Simulation summary

| formula | symmetry | theory | remark | V/N [Å^3/atom] | expt. |
|---|---|---|---|---|---|
| cubic Rh$_2$Y | Fd$\bar{3}$m, no. 227 | revTPSS | - | 17.3 | volume 17.29 Å³/atom (diffraction) |
| K | Im-3m | PBE0 | - | 75.7 | volume 71.77 Å³/atom (66 K, diffraction) |
| skutterudite IrAs$_3$ | - | r²SCANh | - | 19.1 | volume 18.97 Å³/atom (diffraction) |
| wolframite-type MoMnO$_4$ | - | HSE06+D3 | D3 may have made this false | 11.1 | MoMnO4 (C2/m): volume 14.23 Å³/atom (diffraction) |
| LiYF4 | I41/a | HSE06 hybrid DFT | - | 12.0 | volume 11.93 Å³/atom (diffraction) |
| iridarsenite (IrAs$_2$) | - | PBE+D3 | - | 17.5 | volume 17.34 Å³/atom (diffraction) |
| trigonal ZrLi$_2$F$_6$ | P$\bar{3}$1m, no. 162 | rev-vdW-DF2 | - | 11.2 | volume 11.09 Å³/atom (diffraction) |
| half-Heusler SnNiZr | F$\bar{4}$3m, no. 216 | r2SCAN meta-GGA | - | 19.1 | volume 18.91 Å³/atom (diffraction) |
| zinc-blende HgTe | - | B3LYP | - | 37.7 | volume 33.85 Å³/atom (diffraction) |
| orthorhombic ZnGdCsTe$_3$ | Cmcm, no. 63 | RPBE | - | 41.0 | volume 35.98 Å³/atom (153 K, diffraction) |
| rock-salt EuTe | Fm$\bar{3}$m, no. 225 | optB86b-vdW | - | 33.6 | volume 35.68 Å³/atom (diffraction) |
| B2 AgSc | - | PET-MAD (a learned potential that was trained on r²SCAN), at its own relaxed structure and not DFT's | - | 20.0 | volume 19.86 Å³/atom (diffraction) |